* brookite titanium dioxide: GFN1-xTB (tight binding) (remark: doubtful) m<sub>e</sub>* 2.80 m0; vs experiment: TiO2 (anatase, I41/amd): electron mass = 1 m_e (single crystal)
* Nb-Co-Ag compound Nb<sub>2</sub>Co<sub>3</sub>Ag [R-3m, no. 166], uniaxial [1-100] strain of -1%: MACE-MPA-0 (machine-learned potential) E(ε) − E(0) 0.773 meV atom⁻¹, σ (uniaxial, tension positive) -1.778 GPa
* AlGa<sub>3</sub>P<sub>3</sub>Sb [Pmm2, no. 25], with the lattice vectors of Ga<sub>3</sub>AlAs<sub>3</sub>Sb: DFT (LDA) polycrystalline shear modulus in the Voigt-Reuss-Hill approximation 42.47 GPa, Young's modulus E in the Hill approximation 100.4 GPa
* 1T-tantalum diselenide [P-3m1, no. 164], -1.5% (0001) biaxial strain: DFT (LDA) electronic density of states near the Fermi level (within about 0.2 eV) 0.446 states/eV per atom, mean Fermi speed 6.452 10⁵ m/s, E(ε) − E(0) 5.449 meV atom⁻¹, avg. in-plane stress (+ = tension) -2.850 GPa
* Ga2CO [P-6m2]: MACE-MPA-0 (machine-learned potential) (remark: without LO-TO splitting) highest Γ-point phonon frequency 473 cm^-1
* MoAg [P4/mmm], +1.2% biaxial strain in the (001) plane: DFT-PBEsol lattice strain perpendicular to the (001) planes -1.248 %
* ruthenium silicide (RuSi<sub>2</sub>) [Fm-3m, no. 225], with the lattice vectors of NiSi<sub>2</sub>: DFT-PBE (remark: without LO-TO splitting) highest Γ-point phonon frequency 347 cm^-1
* NiCoSi<sub>2</sub>Sb<sub>2</sub> [R3m, no. 160], with the lattice vectors of CoNiSi<sub>2</sub>As<sub>2</sub>: DFT (LDA) electronic density of states near the Fermi level (within about 0.2 eV) 0.391 states/eV per atom
* gallium aluminum arsenide (Ga<sub>2</sub>Al<sub>3</sub>As<sub>5</sub>) [I-4m2, no. 119], under an applied pressure of 6 GPa: DFT-PBE calculated band gap E<sub>g</sub> 1.30 eV
* gadolinium manganese carbide (Gd<sub>3</sub>Mn<sub>2</sub>C<sub>6</sub>) [P6<sub>3</sub>/m, no. 176]: PBE+U highest spin magnetic moment among all atomic sites 6.910 μB
* α-zirconium nitride iodide [Pmmn, no. 59]: vdW-DF2 (remark: doubtful) m<sub>h</sub>* (harmonic average over directions) 0.431 m0
* Al<sub>3</sub>B<sub>5</sub>N<sub>8</sub> [Amm2, no. 38], under an applied pressure of 4 GPa: rev-vdW-DF2 volume 9.9 Å³ per atom
* niobium molybdenum nitride (NbMoN<sub>2</sub>) [P-6m2, no. 187]: DFT-PBE volume 10.5 Å³ per atom
* β-copper(I) chloride, uniaxial [1-100] strain of +0.8%: DFT-PBE (remark: without LO-TO splitting) highest Γ-point phonon frequency 244 cm^-1; vs experiment: unstrained CuCl (F-43m): highest zone-centre phonon = 166 cm⁻¹ (4.2 K, inelastic neutron scattering)
* MoWS<sub>2</sub>Te<sub>2</sub> [P-6m2, no. 187], under an applied pressure of 6 GPa: r²SCAN+rVV10 (remark: without LO-TO splitting) highest Γ-point phonon frequency 421 cm^-1
* GaInAsSb [Pmm2, no. 25]: DFT-PBE (remark: without LO-TO splitting) highest Γ-point phonon frequency 214 cm^-1